tetragonal MnFeCo6 (P4/mmm), under an applied pressure of 6 GPa | MEAM (force field) | cell volume per atom: 11 A^3/atom
trigonal SrAs2O6 (P-31m), under an applied pressure of 2 GPa | DFT (LDA) | a: 4.852 Å | cell length c: 5.310 Å | ρ: 5.114 g/cm^3 | average nearest-neighbor distance: 1.906 Å | minimum distance from Sr to its nearest neighbors: 2.458 Å | maximum distance from Sr to its first-shell neighbors: 2.458 Å [expt.: SrAs2O6 (PbSb2O6 type, P-31m) at ambient pressure: a = 4.85, c = 5.41 Å]
rhombohedral ordered Sn0.2Ge0.2Si0.6 (R3m) | SCAN (remark: doubtful: it includes the strain energy of another functional's geometry) | enthalpy of formation: 0.1 eV/atom
WZ GaAs | GFN1-xTB (tight binding) | elastic tensor component C44: 23.48 GPa | isotropic Poisson ratio (VRH): 0.272 | HV (empirical estimate): 4.457 GPa | longitudinal sound velocity vl (polycrystalline): 4.345 km/s | vt (polycrystal): 2.432 km/s | Debye temperature from elastic constants: 279.2 K [expt.: GaAs (F-43m): Poisson's ratio 0.24, microindentation hardness 721 kgf/mm², or 7.07 GPa, longitudinal speed of sound 5.24 km/s, transverse speed of sound 3.35 km/s (single crystal, 300 K, piezoelectrically active shear mode), Debye temperature 345 K]
monoclinic WReS3Se (Cm) | PBE+D3(BJ) | enthalpy of formation: -0.6 eV/atom
SnSi3Ge4 (Amm2), +2.4% biaxial strain in the (001) plane | GFN1-xTB (tight binding) | energy relative to the unstrained structure: 8.212 meV per atom | average in-plane stress (tensile positive): 2.213 GPa
tetragonal ordered Hf0.5Zr0.5C (P4/mmm), uniaxially strained by -4.5% along [100], zero transverse strain | PET-OMAD-S (machine-learned potential) (remark: without LO-TO splitting) | ω_max(Γ): 559 cm-1
cubic PbTiO3 (Pm-3m), at 4 GPa | GLLB-SC | hole effective mass mh* harmonically averaged over directions: 0.523 m₀
WMo3Te8 (Pmm2), +1.6% biaxial strain in the (010) plane | rev-vdW-DF2 (remark: doubtful) | hole effective mass mh* harmonically averaged over directions: 1.300 m₀ | energy relative to the unstrained structure: 5.761 meV per atom
AgInCuSn (Pm), +2.4% biaxial strain in the (001) plane | DFT (PBEsol) | a: 5.571 Å | lattice parameter b: 4.296 Å | cell length c: 6.478 Å | ρ: 8.675 g/cm^3 | average nearest-neighbor distance: 2.722 Å | minimum distance from In to its nearest neighbors: 2.677 Å
hexagonal MoVSe4 (P-6m2) | DFT (PBE) | maximum atom-resolved spin moment: 1.209 μ_B
AgCuHgI4 (P222) | DFT (PBEsol) | cell volume per atom: 33 A^3/atom
orthorhombic CaPbZr2S6 (Pmm2) | PET-MAD-S 1.6 (machine-learned potential) | frequency of the lowest Γ-point optical mode (negative values denote imaginary frequencies): 19.29 cm-1
cubic GeTe (Fm-3m) | PET-MAD-S 1.6 (machine-learned potential) | incompressibility: 49 GPa [expt.: GeTe (R3m): bulk modulus 36.7 GPa (resonant ultrasound spectroscopy at room temperature)]
monoclinic MgHgZnTe3 (Cm) | DFT (r2SCAN) | ⟨d⟩ from the Mg site to its 4 NNs: 2.787 Å
trigonal MgCd3Zn2S6 (P3m1), under biaxial strain of +2% in the (0001) plane, other dimensions fixed | HSE06@PBE | computed smallest valence-to-conduction band gap at the same k-point: 2.304 eV
orthorhombic ordered In0.75Ga0.25Se (Cmmm) | DFT (r2SCAN) | frequency of the lowest Γ-point optical mode (negative values denote imaginary frequencies): 50.30 cm-1
tetragonal Ba2ScGaO4F2 (I4/mmm), -1% isotropic strain within the (110) plane | DFT (LDA) (remark: doubtful) | hole effective mass mh* harmonically averaged over directions: 1.081 m₀
orthorhombic ordered Na0.5Li0.5SbSe2 (Pmm2), uniaxially strained by +2% along [001], zero transverse strain | DFT (r2SCAN) (remark: doubtful) | me*: 0.06 m₀
cubic MgMnTi4O8 (F-43m) | DFT (PBEsol) | enthalpy of formation: -2.8 eV/atom
CsRbFCl (P4/mmm) | HSE06@PBE | computed Eg: 6.2 eV
h-BN | rev-vdW-DF2 | frequency of the lowest Γ-point optical mode (negative values denote imaginary frequencies): 36.17 cm-1
monoclinic HfO2 (P21/c), under biaxial strain of -2.25% in the (001) plane, other dimensions fixed | DFT (r2SCAN) | computed Eg: 4.6 eV [expt.: unstrained HfO2 (monoclinic, P21/c): band gap 5.7 eV]
alpha-CaH2 | optB88-vdW | hole effective mass mh* harmonically averaged over directions: 1.678 m₀
tetragonal Cu4SnAs (P4mm) | DFT (PBEsol) | cell volume per atom: 15 A^3/atom
rhombohedral HgGeSb2 (R3m) | r2SCAN+SOC | D(E) averaged from about 0.2 eV below to about 0.2 eV above EF: 0.268 states/eV per atom
monoclinic Ti3GeO8 (Pm), uniaxially strained by +2% along [010] | DFT (PBEsol) | cell volume per atom: 16 A^3/atom
NbMn2Al (Fm-3m), +1% biaxial strain in the (001) plane | SevenNet-0 (machine-learned potential) | cell volume per atom: 14 A^3/atom
WSSe, sheet, +1.5% uniaxial strain along a shortest lattice vector, other dimensions held | Stillinger-Weber (force field) | energy relative to the unstrained structure: 2.616 meV per atom | uniaxial membrane stress (negative in compression): 1.846 N/m
trigonal ordered CuGaS0.75Se1.25 (P3m1) | PBE+D3(BJ) | D(E) averaged from about 0.4 eV below to about 0.4 eV above EF: 0.417 states/eV per atom
fluorite-type PtGa2 (Fm-3m) | DFT (PBEsol) | incompressibility: 130 GPa
trigonal ordered Sn0.5Si1.5GeC (P3m1) | DFT (PBEsol) | cell volume per atom: 16 A^3/atom